Simulation summary

Experimentally, Ge3N4 (P63/m) has a = 8.038, c = 3.074 Å (powder). Experimentally, Ge3N4 (hexagonal) has a density of 5.25 g/cm³ (powder, 298 K). With DFT-PBE, we obtain for β-Ge3N4 (space group P63/m) a cell length a of 8.129 Å, a lattice constant c of 3.114 Å, a D_calc of 5.104 g/cm^3 and a mean distance to the closest neighbouring atom of 1.854 Å. As measured, Zn (P63/mmc) at ambient pressure has a volume of 15.21 Å³/atom (diffraction). Calculations on hexagonal close-packed Zn (at 10 GPa) with DFT-PBEsol yield a cell volume per atom of 13.0 Å^3/atom. In the lab, TaN (P-62m) shows a bulk modulus of 288 GPa (powder, synchrotron X-ray diffraction in a diamond anvil cell). With PET-OMat-S (machine-learned potential), we obtain for epsilon-TaN (space group P-62m) a K_0 of 308 GPa. With DFT (r2SCAN), we obtain for AgInSn2 intermetallic (space group P-6m2) (-2% uniaxial strain along [11-20]) a density of states within about 0.2 eV of the Fermi energy of 0.431 states/eV per atom, an elastic strain energy of 0.869 meV/atom and a stress along the uniaxial loading direction (positive for tension) of -0.214 GPa. With DFT-PBE, we obtain for GaAl5N6 (space group R32) an electron effective mass of 0.29 mₑ. With DFT (LDA), we obtain for β-Zr2N2S (-1.5% uniaxial strain along [1-100]) a reciprocal of the direction-averaged inverse hole effective mass of 0.449 mₑ, an elastic strain energy of 1.968 meV/atom and a stress along the uniaxial loading direction (positive for tension) of -2.967 GPa. With DFT-PBEsol, we obtain for the aluminum gallium oxide AlGaO3 (space group R-3) (+1.5% biaxial strain in the (0001) plane) a cell volume per atom of 9.3 Å^3/atom. In experiments on ScAlO3 (Pnma), the volume is 9.30 Å³/atom (diffraction). With MACE-MPA-0 (machine-learned potential), we obtain for ScAlO3 (space group C2/c) a cell volume per atom of 9.7 Å^3/atom. Experiment gives Y2O3 (cubic, Ia-3) a formation enthalpy of -1905 kJ/mol, or -3.949 eV/atom (298 K). Calculations on the yttrium oxide Y2O3 (space group P21/m) with r2SCAN+rVV10 (remark: doubtful: it includes the strain energy of another functional's geometry) yield an E_f of -3.92 eV/atom. With DFT-PBE, we obtain for SnSi4Ge5 (space group R3m) (-1% biaxial strain in the (11-20) plane) a cell volume per atom of 23.1 Å^3/atom. With DFT-PBE, we obtain for Li2PbMgP2O8 (space group P-3) (-1.6% uniaxial strain along [11-20]) a mean ε_trans of 0.471 %. Calculations on Ga2Al2N3As (space group Cm) with DFT-PBE yield a cell volume per atom of 14.0 Å^3/atom. Calculations on InBAl2P4 (space group Pm) with GFN1-xTB (tight binding) yield a cell volume per atom of 20.1 Å^3/atom. Calculations on Mo2CoNi intermetallic (space group Pmmm) (on the lattice of Fe2CoNi) with PW91 (remark: doubtful) yield a mean magnitude of the group velocity on the Fermi surface of 3.855 10⁵ m/s. Calculations on SbGaN2 (space group R3m) with DFT-PBE (remark: doubtful: the gap is so narrow that the bands may be crossed or inverted) yield a calculated lowest direct bandgap of 0.510 eV. Calculations on Zr4CN3 (space group R-3m) (+1.5% biaxial strain in the (10-10) plane) with DFT-PBEsol yield a lattice constant c of 32.20 Å, a D_calc of 7.083 g/cm^3, a mean distance to the closest neighbouring atom of 2.285 Å, a minimum distance from C to its nearest neighbors of 2.291 Å, a longest C bond length in the first coordination shell of 2.309 Å and a strain component in the direction normal to (10-10) of -0.962 %. With DFT-PBEsol, we obtain for VC (space group P-6m2) (-2% biaxial strain in the (0001) plane) a density of states within about 0.2 eV of the Fermi energy of 0.946 states/eV per atom, a mean magnitude of the group velocity on the Fermi surface of 2.614 10⁵ m/s, a spin polarization around the Fermi energy of -12.03 %, a largest atomic spin magnetic moment of 0.383 μB, an elastic strain energy of 13.46 meV/atom and a ⟨σ_∥⟩ (tension positive) of -12.23 GPa. Calculations on the potassium copper chloride KCuCl3 (space group Pm-3m) (on the lattice of KCdCl3) with optB88-vdW yield a density of states within about 0.2 eV of the Fermi energy of 0.533 states/eV per atom and a largest atomic spin magnetic moment of 0.000 μB. With DFT (r2SCAN), we obtain for SnGeSiS6 (space group Cc) (-1% biaxial strain in the (001) plane) an electron effective mass of 0.62 mₑ. With PET-OMat-S (machine-learned potential), we obtain for BAlP2 (space group P-4m2) (+4.5% shear strain between [110] and [001]) an elastic strain energy of 8.992 meV/atom and a shear stress τ of 3.955 GPa. Calculations on WMoO6 (space group P21) (-2% biaxial strain in the (001) plane) with SevenNet-0 (machine-learned potential) yield a cell volume per atom of 14.2 Å^3/atom. With WC, we obtain for HfVCSi (space group R3m) (remark: doubtful: the smearing may have much effect on the result) a density of states within about 0.2 eV of the Fermi energy of 0.811 states/eV per atom, a mean magnitude of the group velocity on the Fermi surface of 2.532 10⁵ m/s and a largest atomic spin magnetic moment of 0.017 μB. Calculations on ZrSiC2 (space group P3m1) with PET-OMat-S (machine-learned potential) (remark: without LO-TO splitting) yield a highest phonon wavenumber at q = 0 (without LO–TO splitting) of 831 1/cm. As measured, CsPbBr3 (Pm-3m) has a = 5.874 Å (cubic perovskite). As measured, CsPbBr3 (orthorhombic, Pnma) has a density of 4.86 g/cm³. Calculations on cubic CsPbBr3 with DFT-PBEsol yield a cell length a of 5.883 Å, a D_calc of 4.729 g/cm^3 and a mean distance to the closest neighbouring atom of 3.185 Å. Calculations on the lead zirconium tin oxide Pb2ZrSnO6 (space group Pmm2) with WC yield a calculated bandgap energy of 2.60 eV. With DFT-PBE, we obtain for the tantalum niobium sulfide TaNbS5 (space group Amm2) (at 3 GPa) a calculated bandgap energy of 0.00 eV. In experiments on ScN (Fm-3m), the volume is 10.94 Å³/atom (diffraction). Calculations on rocksalt ScN with DFT (LDA) yield a cell volume per atom of 10.9 Å^3/atom. With DFT-PBEsol, we obtain for HfNbCN (space group P2/m) a density of states within about 0.4 eV of the Fermi energy of 0.321 states/eV per atom and a relative energy vs. R3m ordering of 3.262 meV/atom. Calculations on CaMnCO5 (space group Cm) with PBE+U yield an E_f of -2.20 eV/atom. Calculations on LuMn4Al8 intermetallic (space group I4/mmm) with DFT-PBE yield a cell volume per atom of 14.4 Å^3/atom. In experiments on PbPTe3 (phase not stated), the density is 6.73 g/cm³. With DFT-PBEsol, we obtain for PbPTe3 (space group P21/c) a D_calc of 6.806 g/cm^3, a mean distance to the closest neighbouring atom of 2.586 Å, a cell length a of 7.512 Å, a b of 7.962 Å, a lattice constant c of 12.20 Å and a conventional unit-cell parameter β of 123.9 °. Measurements on MgGeN2 (Pna21) find a band gap of 4.28 eV (film, optical transmittance). Calculations on MgGeN2 (space group P3m1) with GW (G₀W₀@PBE) yield a calculated bandgap energy of 1.28 eV.